Formula	Symmetry	Case	Theory	Remark	Result	observed
HfMn2As2	I4/mmm	-	PET-OMat-S (machine-learned potential)	-	Hill shear modulus 56.78 GPa; Hill-averaged Young's modulus 153.4 GPa; elastic modulus C11 263.7 GPa; elastic modulus C12 110.7 GPa; elastic modulus C13 126.4 GPa; elastic modulus C33 294.9 GPa	-
orthorhombic PtSi	Pnma	-	PBEsol	-	formation energy -0.73 eV per atom	formation enthalpy -120 kJ/mol (298.15 K)
CePt₄	I4/mmm, No. 139	-	SevenNet-l3i5 (machine-learned potential)	-	compression modulus 168 GPa	-
Hf₂TeSe	Pmc2₁, No. 26	-	vdW-DF-cx	-	electronic DOS in a window of about ±0.4 eV centered on the Fermi energy 0.351 states/eV per atom	-
nickel monoxide (NiO)	P4₂/mmc, No. 131	-	r2SCAN	-	Hill shear modulus 62.96 GPa; Hill-averaged Young's modulus 172.1 GPa; elastic modulus C11 328.7 GPa; elastic modulus C12 94.64 GPa; elastic modulus C13 166.4 GPa; elastic modulus C33 495.2 GPa	NiO (Fm-3m): shear modulus 90.77 GPa (single crystal, 298 K), Young's modulus 231.9 GPa (single crystal, 298 K)
CrTi₂HfN₄	Cm, No. 8	-	PBEsol+DMFT	-	largest lasting magnetic moment of any d shell in the paramagnetic regime 0.765 μ_B; maximum short-time (τ = 0) d-shell moment 1.840 μ_B; mass enhancement m*/m 2.123	-
Cr3Mo3Si2	R32	1 + 1 superlattice	PET-OMat-S (machine-learned potential)	-	formation energy -0.27 eV per atom	-
YAgO₂	P6₃/mmc, No. 194	-	BEEF-vdW	-	formation energy -2.38 eV per atom	-
ruthenium oxide (RuO₂)	P4₂/mnm, No. 136	-	r2SCAN	-	electronic DOS in a window of about ±0.4 eV centered on the Fermi energy 0.608 states/eV per atom; Hill shear modulus 104.0 GPa; Hill-averaged Young's modulus 278.1 GPa; elastic modulus C11 322.5 GPa; elastic modulus C12 270.7 GPa; elastic modulus C13 208.7 GPa	-
Ti₂Ni₂SiGe	P2₁/m, No. 11	periodic 2/2 multilayer	PET-OMat-S (machine-learned potential)	-	formation energy -0.74 eV per atom	-
MnCdSe₂	P3̄m1, No. 164	periodic 1/1 multilayer	r2SCAN	-	formation energy -0.73 eV per atom	-
Ir₂Sn₂SeS	Pc, No. 7	periodic 2/2 multilayer	HSE06	-	formation energy -0.54 eV per atom	-
Na₂Sr₂ZnHgBi₂	P4̄m2, No. 115	periodic 2/2 multilayer	HSE06	-	density 6.134 g/cm^3; mean distance to the closest neighbouring atom 3.409 Å; unit cell dimension a 5.568 Å; c-axis length 15.81 Å; mean interatomic distance between mercury and its 8 nearest neighbouring atoms 3.421 Å; mean interatomic distance between zinc and its 8 nearest neighbouring atoms 3.407 Å	-
SrPtSnSiGe	P4mm, No. 99	periodic 2/2 multilayer	PET-OMAD-S (machine-learned potential)	-	formation energy -0.67 eV per atom	-
Ni3GaTe2	-	sheet, two layers, turned 180°, Te over Ni	LDA	-	calculated band gap 0.00 eV	-
CsKBa₂Sb₂	P6̄m2, No. 187	periodic 2/2 multilayer	r2SCAN	-	Debye temperature from elastic constants 168.9 K	-
Ba₂AgAuIn	Pmmm, No. 47	periodic 1/1 multilayer	PBEsol	-	formation energy -0.49 eV per atom	-
Cs₂Zn₂AsP	P6̄m2, No. 187	periodic 1/1 multilayer	PET-OMAD-S (machine-learned potential)	-	compression modulus 33 GPa	-
TiNi₂Pt₂	P2/c, No. 13	periodic 2/2 multilayer	PBEsol	-	electronic DOS in a window of about ±0.4 eV centered on the Fermi energy 1.291 states/eV per atom; spin polarisation in the vicinity of the Fermi level -20.52 %; highest spin moment of any atom 0.568 μ_B	-
MgMnSe₂	P4/mmm, No. 123	periodic 1/1 multilayer	r2SCAN	not the ground state	density 4.817 g/cm^3; mean distance to the closest neighbouring atom 2.734 Å; unit cell dimension a 3.866 Å; c-axis length 5.470 Å; mean interatomic distance between magnesium and its 6 nearest neighbouring atoms 2.734 Å; mean interatomic distance between manganese and its 6 nearest neighbouring atoms 2.734 Å	-
SnSeS	Pc, No. 7	periodic 2/2 multilayer	GW (G0W0 from HSE06)	doubtful: the k-mesh, or the interpolation on it, may be too coarse	calculated band gap 3.20 eV	SnSeS (alloy, P-3m1): band gap 1.59 eV (nanostructure, diffuse reflectance)
CaCdO₂	P4/nmm, No. 129	periodic 4/4 multilayer	SevenNet-0 (machine-learned potential)	-	volume 13.9 Å3/atom	-
MgYCuAs₂	P3m1, No. 156	-	vdW-DF2	-	CBM effective mass 0.63 m_e	-
MoPd₂	I4/mmm, No. 139	-	HSE06	-	elastic modulus C33 326.3 GPa; elastic modulus C44 112.6 GPa; Hill-averaged Poisson ratio 0.307; longitudinal sound velocity vl (polycrystalline) 5.481 km/s; polycrystalline transverse sound velocity 2.891 km/s; Debye temperature from elastic constants 392.1 K	-